First-principles data

We ran PET-OMat-S (machine-learned potential) on Cu$_{6}$SnWSe$_{4}$S$_{4}$ (Imm2, #44) (biaxially strained by +1.6% in the (010) plane) and found that its average volume per atom is 21.9 Å3/atom.
When spinel MgV$_{2}$O$_{4}$ (Fd-3m, #227) (uniaxial strain ε = +1.6% along [001]) is calculated with r2SCAN+rVV10 (remark: not the ground state), the average volume per atom is 10.5 Å3/atom. Experiment gives unstrained MgV2O4 (Fd-3m) a volume of 10.66 Å³/atom (diffraction).
When Sc3CuO6 (P-1) (+3% biaxial strain in the (010) plane) is calculated with DD-r2SCANH, the calculated energy gap is 2.10 eV.
We ran rev-vdW-DF2 on SrLi2GeS2Se2 (C2) (-2% biaxial strain in the (001) plane) and found that its average volume per atom is 22.1 Å3/atom.
When LiAgGa$_{2}$S$_{4}$ (I-4, #82) is calculated with PBEsol+D3(BJ) (remark: doubtful: it includes the strain energy of another functional's geometry), the formation energy is -0.85 eV atom⁻¹.
We ran DFT (PBEsol) on Ag$_{2}$SiTe$_{3}$ (Cmc2$_{1}$, #36) and found that its hole effective mass (harmonic mean over directions) is 0.461 m_0, its isotropic shear modulus μ (Hill approximation) is 15.58 GPa, its E$_{Hill}$ is 42.29 GPa, its ν (Hill average) is 0.357 and its longitudinal acoustic velocity (polycrystalline average) is 3.449 km s⁻¹.
We ran rVV10 on cadmium sulphide (C2, #5) and found that its average volume per atom is 22.5 Å3/atom. Measurements on CdS (F-43m) find a volume of 24.81 Å³/atom (diffraction).
We ran DFT (PBEsol) on ZnGaAlO$_{4}$ (I-4, #82) and found that its average volume per atom is 12.4 Å3/atom.
When TiIrRuAl$_{6}$ (P4mm, #99) is calculated with DFT (PBEsol), the lowest optical phonon frequency at Γ (imaginary shown as negative) is 92.79 1/cm.
When Pd$_{5}$Sn$_{7}$ (I4mm, #107) (uniaxial strain ε = -3% along [100]) is calculated with DFT (r2SCAN), the lattice parameter c is 6.692 Å, the density ρ is 9.018 g/cm^3, the mean NN distance is 2.672 Å, the minimum distance from Pd to its nearest neighbors is 2.564 Å, the d$_{max}$ from Pd to its first coordination shell is 3.202 Å and the mean lateral strain ε$_{lat}$ is 1.143 %.
We ran hybrid DFT (HSE06) on InSb$_{2}$O$_{4}$Br (P4/mmm, #123) and found that its incompressibility is 83 GPa.
We ran DFT (r2SCAN) on YScAlN$_{3}$ (P3m1, #156) and found that its average volume per atom is 11.4 Å3/atom.
When AlB3PAs3 (Pm) is calculated with DFT (LDA), the DOS near E$_{F}$ (about ±0.2 eV) is 0.027 states/eV per atom.
When LiYPdSn (F-43m) is calculated with DFT (PBEsol), the average volume per atom is 18.4 Å3/atom.
We ran HSE12s+SOC on Ti$_{2}$NbSi$_{2}$ (P4/mbm, #127) (uniaxial strain ε = +3% along [110]) and found that its DOS near E$_{F}$ (about ±0.2 eV) is 0.357 states/eV per atom, its total energy per atom referenced to zero strain is 12.12 meV per atom and its uniaxial stress (tension positive) is 8.447 GPa.
When Cu$_{2}$HgSiS$_{4}$ (Pc, #7) (+1.5% [001]/[010] shear strain) is calculated with DFT (r2SCAN), the lowest optical phonon frequency at Γ (imaginary shown as negative) is 38.44 1/cm.
When ScGa4AlAs6 (P3m1) is calculated with AM05, the calculated energy gap is 0.74 eV.
We ran DFT (PBEsol) on Ga$_{2}$STe$_{2}$ (Imm2, #44) and found that its isotropic shear modulus μ (Hill approximation) is 18.19 GPa, its E$_{Hill}$ is 44.50 GPa, its ν (Hill average) is 0.223, its longitudinal acoustic velocity (polycrystalline average) is 3.171 km s⁻¹ and its transverse wave speed c$_{T}$ in a polycrystalline solid is 1.892 km s⁻¹.
When Al$_{2}$Se$_{5}$ (I4/m, #87) (biaxially strained by -1% in the (001) plane) is calculated with r2SCAN+D3(BJ)-ATM (remark: without LO-TO splitting), the highest phonon wavenumber at q = 0 (without LO–TO splitting) is 417 1/cm.
When MgZnHgCl$_{6}$ (Cm, #8) is calculated with LDA (VWN) (remark: doubtful: it includes the strain energy of another functional's geometry), the E$_{mix}$ (ref. MgHg$_{2}$Cl$_{6}$ and MgZn$_{2}$Cl$_{6}$, both C2/m) is 7.589 meV per atom.
When RhPt4Al5 (P4/mmm) is calculated with DFT (r2SCAN), the DOS near E$_{F}$ (about ±0.2 eV) is 0.375 states/eV per atom.
When ordered Ba$_{0.8}$Ca$_{0.2}$Te (R-3m, #166) is calculated with optB88-vdW, the single-crystal elastic constant C13 is 25.47 GPa, the single-crystal elastic constant C33 is 54.07 GPa, the single-crystal elastic constant C44 is 28.91 GPa, the ν (Hill average) is 0.254, the longitudinal acoustic velocity (polycrystalline average) is 3.531 km s⁻¹ and the transverse wave speed c$_{T}$ in a polycrystalline solid is 2.028 km s⁻¹.
We ran DFT (PBEsol) on ScAgAl (P-6m2, #187) and found that its DOS near E$_{F}$ (about ±0.2 eV) is 0.780 states/eV per atom, its ⟨v$_{F}$⟩ is 4.099 10⁵ m/s, its isotropic shear modulus μ (Hill approximation) is 52.02 GPa, its E$_{Hill}$ is 131.4 GPa, its single-crystal elastic constant C11 is 189.7 GPa and its single-crystal elastic constant C12 is 69.09 GPa.
When Ti$_{4}$GaGeN$_{2}$ (P-6m2, #187) is calculated with DFT (PBEsol), the DOS near E$_{F}$ (about ±0.2 eV) is 0.462 states/eV per atom, the isotropic shear modulus μ (Hill approximation) is 105.8 GPa, the E$_{Hill}$ is 264.9 GPa, the single-crystal elastic constant C11 is 294.3 GPa, the single-crystal elastic constant C12 is 111.4 GPa and the single-crystal elastic constant C13 is 120.4 GPa.
We ran r2SCAN+D4 on Bi$_{3}$O$_{4}$Cl (P4/mmm, #123) and found that its formation energy is -1.40 eV atom⁻¹.
We ran PET-OMat-S (machine-learned potential) on Li$_{2}$GaBS$_{4}$ (I-4, #82) (remark: without LO-TO splitting) and found that its highest phonon wavenumber at q = 0 (without LO–TO splitting) is 616 1/cm.
We ran DFT (r2SCAN) on CdAlSbS (R3m, #160) and found that its electron effective mass is 0.16 m_0.
When CsNdO2 (R-3m) (at 4 GPa) is calculated with hybrid DFT (HSE06), the average volume per atom is 19.0 Å3/atom. As measured, CsNdO2 (P63/mmc) at ambient pressure has a volume of 20.03 Å³/atom (diffraction).
We ran DFT (PBEsol) on InAl$_{5}$As$_{3}$Sb$_{3}$ (P3m1, #156) (biaxially strained by -1.5% in the (11-20) plane) and found that its lowest optical phonon frequency at Γ (imaginary shown as negative) is 31.14 1/cm.
When Li$_{2}$ZnGeSe$_{4}$ (I-42m, #121) is calculated with DFT (PBEsol), the formation energy is -0.74 eV atom⁻¹.
When CsZnTlF4 (I4mm) is calculated with DFT (PBEsol), the calculated energy gap is 4.01 eV.
When chalcopyrite zinc tin arsenide (uniaxial strain ε = -1.6% along [001]) is calculated with vdW-DF2, the average volume per atom is 28.7 Å3/atom. In the lab, unstrained ZnSnAs2 (I-42d) shows a volume of 25.04 Å³/atom (diffraction).